First-principles data

Cd3ZnSe4 (cadmium zinc selenide) (P-43m, cubic) was studied in TASK, where its computed smallest valence-to-conduction band gap at the same k-point equals 2.139 eV.
Within GFN1-xTB (tight binding), gallium monoarsenide (P63/mmc, hexagonal) is found to have an atomic volume of 19.8 A^3/atom. Measurements on GaAs (F-43m) find a volume of 22.59 Å³/atom (diffraction).
Within DFT-r2SCAN, VHfTaC3 (vanadium hafnium tantalum carbide) (P3m1, trigonal) is found to have an average DOS within approximately ±0.4 eV of the Fermi level of 0.315 states/eV per atom.
PbSi3C2Ge2 (Amm2, orthorhombic) was studied in DFT-PBEsol, where its formation energy equals 0.49 eV atom⁻¹.
BaPbTi2O6 (barium lead titanium oxide) (P4mm, tetragonal) was studied in DFT-PBE, where its atomic volume equals 14.3 A^3/atom.
Ta2NbAsO10 (Pm, monoclinic) was studied in DFT-PBE, where its atomic volume equals 13.6 A^3/atom.
FeNbSe4 (iron niobium selenide) (P-6m2, hexagonal) ([11-20] axis strained uniaxially by -0.75%) was studied in rev-vdW-DF2, where its net magnetization equals 0.24 μ_B/atom.
Within PBE+U, Mn3NF12 (Im-3m, cubic) is found to have a max. atomic spin moment ms of 3.920 Bohr magnetons.